DFT results

Q: What does PET-MAD-S 1.6 (machine-learned potential) give for monoclinic In₆P₅As in Cm (uniaxially strained by -1% along [001])?
A: The V/N is 26.0 Å^3/atom.

Q: What does DFT (PBE) give for MnP-type NiSi in Pnma?
A: The V/N is 12.2 Å^3/atom.
Experimentally, it has a volume of 12.15 Å³/atom (diffraction).

Q: What does DFT (PBE) give for orthorhombic VNb₂TaSe₈ in Cmmm?
A: The V/N is 23.2 Å^3/atom.

Q: What does PBE+D3(BJ) give for monoclinic AlCl₃ in C2/m (under 2 GPa)?
A: The V/N is 20.6 Å^3/atom.
Experimentally, AlCl3 (C2/m) at ambient pressure has a volume of 22.09 Å³/atom (diffraction).

Task: estimate the PET-OMat-S (machine-learned potential) result for orthorhombic CdHgZnSe₃ in Imm2.
Answer: V/N 28.0 Å^3/atom

Q: What does DFT (PBEsol) give for α-Ta5Si3 in I4/mcm (started as Fmmm)?
A: The V/N is 15.6 Å^3/atom.
As measured, it has a volume of 15.44 Å³/atom (diffraction).

Q: What does r2SCAN meta-GGA give for orthorhombic Pb₃ZrNb₂O₉ in Cmmm (+0.8% (001) biaxial strain)?
A: The V/N is 13.9 Å^3/atom.

Q: What does DFT (PBE) give for rhombohedral Hf₂Zr₃O₁₀ in R3̄m (under 2.5 GPa)?
A: The V/N is 10.9 Å^3/atom.

Task: estimate the DFT (PBEsol) result for rhombohedral Sn₂NO in R3̄m.
Answer: V/N 15.0 Å^3/atom

Task: estimate the EAM (force field) result for trigonal WMoAl₁₀ in P312.
Answer: V/N 17.0 Å^3/atom

Task: estimate the DFT (PBE) result for rhombohedral AuGaC₂O₆ in R3̄.
Answer: V/N 11.4 Å^3/atom

Task: estimate the DFT (PBE) result for rhombohedral Li₂NbAsO₆ in R3̄.
Answer: V/N 9.9 Å^3/atom